Computed values

WV2C [Cmcm] by MACE-MPA-0 (machine-learned potential) => volume 11.5 Å³ per atom
KMg₄As₃ [P4/mmm] by PET-OMat-S (machine-learned potential) => volume 26.0 Å³ per atom
Zr₄SnC₂Sb [P6̄m2] by PET-OMat-S (machine-learned potential) => volume 18.1 Å³ per atom
CdHg₂S₂Se [R3m], -1.5% (0001) biaxial strain by HSE => volume 26.6 Å³ per atom
ZnHg₆Te₇ [R3m] by PET-OMAD-S (machine-learned potential) => volume 33.7 Å³ per atom
CoNiSn [F4̄3m] by PET-OMat-S (machine-learned potential) (remark: not the ground state) => volume 16.0 Å³ per atom [lab value: CoNiSn (P63/mmc): volume 12.76 Å³/atom (diffraction)]
FeRh₂Ag [P4/mmm] by SevenNet-0 (machine-learned potential) (remark: not the ground state; doubtful: it relaxed to a cell whose proportions differ from the given one's by over 8%) => volume 15.1 Å³ per atom
ZrIr₆Al [P4/mmm], +2% [001] uniaxial strain by GGA-PBEsol => volume 14.7 Å³ per atom
Ru5Pt4 [I4/mmm] by r2SCAN+SOC => volume 14.3 Å³ per atom
beryllium telluride [P3̄m1] by HSE06+D3 => volume 23.4 Å³ per atom
TlTeS [P2₁/c] by r²SCAN => volume 29.6 Å³ per atom
CaMgV₄O₁₀ [Amm2] by r²SCAN => volume 13.4 Å³ per atom
B19 TiPt [Pmma] by SG4 => volume 15.1 Å³ per atom [lab value: TiPt (Pm-3m): volume 16.26 Å³/atom (diffraction)]
RuTaO4 [P2/c] by r²SCAN => volume 11.1 Å³ per atom
LiGe₂ [R3̄m], +3% [0001] uniaxial strain by LDA => volume 18.9 Å³ per atom
ScAl₆BP₈ [P3m1] by GGA-PBEsol => volume 19.9 Å³ per atom